PBEsol+DMFT gives tetragonal Ni7Ag (space group P4/mmm) (lattice fixed to that of AgCu7) a largest lasting moment of a d shell in the paramagnet of 0.445 μB, a largest instantaneous moment of a d shell of 1.049 μB and a mass enhancement of the quasiparticles of 2.741. DFT-LDA predicts that CdAs2 (space group I4122) has a volume of 24.1 Å³/atom. M06-SX gives monoclinic BiLaO4 (space group C2/c) a calculated smallest direct gap of 3.181 eV. rev-vdW-DF2 predicts that Cu2SnTe3 (space group Imm2) has an energy of formation of -0.06 eV/atom. When Cu2SnTe3 (phase not stated) is measured, the formation enthalpy is -118.7 kJ/mol, or -0.205 eV/atom (298 K, EMF). GFN1-xTB (tight binding) gives orthorhombic AlB4N5 (space group Imm2) (at 12 gigapascals) a volume of 6.6 Å³/atom. r2SCAN meta-GGA gives TaAl4 (space group I4/m) a resistivity times mean free path, ρλ (along c) of 20.86 10⁻¹⁶ Ω m². PET-OMat-S (machine-learned potential) gives cubic AgCaAs (space group F-43m) a volume of 23.9 Å³/atom. Experimentally, AgCaAs (P-62m) has a volume of 21.32 Å³/atom (diffraction). r2SCAN-L predicts that tetragonal Sr2LiNTe (space group P4/mmm) (remark: doubtful: the gap is so narrow that the bands may be inverted) has a hole mass (harmonic mean over directions) of 0.931 m_e. DFT (PBEsol) predicts that orthorhombic Bi2La3S (space group Immm) has a calculated band gap of 0.00 eV. HSE12s+SOC gives monoclinic In2ZnAu2Se4S (space group Cm) a calculated band gap of 0.37 eV. r2SCAN+rVV10 predicts that triclinic SnC2N2Se2 (space group P-1) has a lowest optical phonon at the zone centre (negative if imaginary) of 36.45 cm⁻¹. DFT (PBEsol) predicts that tetragonal ZrCd3 (space group P4/mmm) has an energy of formation of -0.12 eV/atom. MS0 gives Ca2SiGeO6 (space group Fm-3m) a mean electron mass of 0.29 m_e. DFT (PBEsol) gives monoclinic Ca3S2BrCl (space group Cm) a volume of 26.6 Å³/atom. HSE06 hybrid DFT gives cubic IrNaCs2Cl6 (space group Fm-3m) (-0.8% axial strain in the [110] direction) a calculated smallest direct gap of 3.071 eV. r2SCAN meta-GGA gives orthorhombic Ni2PtFe (space group F222) a volume of 12.2 Å³/atom. r2SCAN meta-GGA gives tetragonal PdNb8 (space group I4/mmm) a volume of 17.7 Å³/atom. r2SCAN meta-GGA predicts that trigonal AlIn2N3 (space group P3m1) (-1% (0001) biaxial strain) has a lowest optical phonon at the zone centre (negative if imaginary) of 70.47 cm⁻¹, a mean lattice thermal conductivity at 300 K of 60.91 W/(m K), a lattice thermal conductivity across the c axis at 300 K of 68.90 W/(m K), a lattice thermal conductivity along the c axis at 300 K of 44.94 W/(m K) and a mean lattice thermal conductivity at 300 K with a single isotope of each element of 61.38 W/(m K). PET-OMAD-S (machine-learned potential) predicts that rhombohedral Al2In3P4Sb (space group R3m) (+4.5% (0001) biaxial strain) has a lowest optical phonon at the zone centre (negative if imaginary) of 33.34 cm⁻¹. RPA@r2SCAN gives tetragonal AlCu3 (space group I4/mmm) an energy of formation of -0.18 eV/atom. When AlCu3 (phase not stated) is measured, the formation enthalpy is -16.8 kcal/mol (298 K). r2SCAN meta-GGA gives trigonal AlInLaGe2 (space group P3m1) a volume of 24.4 Å³/atom. DFT-LDA gives SrLaCu2As2 (space group P-3m1) (remark: doubtful: it includes the strain energy of another functional's geometry) an energy of formation of -0.89 eV/atom. DFT (PBEsol) predicts that orthorhombic Pb2SnSiO8 (space group Cmmm) has a shear modulus (Hill average) of 70.35 GPa, a Young's modulus (Hill average) of 186.3 GPa, a Poisson's ratio (Hill average) of 0.324, a longitudinal speed of sound in a polycrystal of 5.817 km/s, a transverse speed of sound in a polycrystal of 2.968 km/s and an elastic Debye temperature of 433.2 K. DFT (PBEsol) predicts that monoclinic Mg3PbTeSSe2 (space group Cm) has a volume of 28.4 Å³/atom. r2SCAN meta-GGA gives BeH2 (space group I-42d) (-1.2% uniaxial strain along [100]) a volume of 8.0 Å³/atom. When unstrained BeH2 (Ibam) is measured, the volume is 8.09 Å³/atom (diffraction). r2SCAN meta-GGA predicts that monoclinic Ga2TeSe2 (space group Cm) (remark: doubtful: it includes the strain energy of another functional's geometry) has an energy of formation of -0.50 eV/atom. DFT (PBEsol) predicts that monoclinic Mo2SrBaO8 (space group Pm) (+0.8% (100) biaxial strain) has a lowest optical phonon at the zone centre (negative if imaginary) of 41.60 cm⁻¹. r2SCAN meta-GGA predicts that hexagonal Al3ZnSc3Si2 (space group P-62m) has a phonon-limited resistivity at 300 K of 40.2 μΩ cm. r2SCAN meta-GGA predicts that tetragonal W5AlTa4 (space group P4/mmm) (-0.5% (001) biaxial strain) has a lowest optical phonon at the zone centre (negative if imaginary) of 44.89 cm⁻¹. HSE06 hybrid DFT predicts that tetragonal AlCuSe2 (space group P42/m) ((001) biaxial strain, ε∥ = +2.25%, ε⊥ = 0) has a lowest optical phonon at the zone centre (negative if imaginary) of 58.74 cm⁻¹. r2SCAN+SOC predicts that Au3Al (space group R-3m) has a volume of 17.1 Å³/atom. SevenNet-l3i5+D3(BJ) (machine-learned potential) gives rhombohedral Sn2HgZnO6 (space group R3) a volume of 12.4 Å³/atom.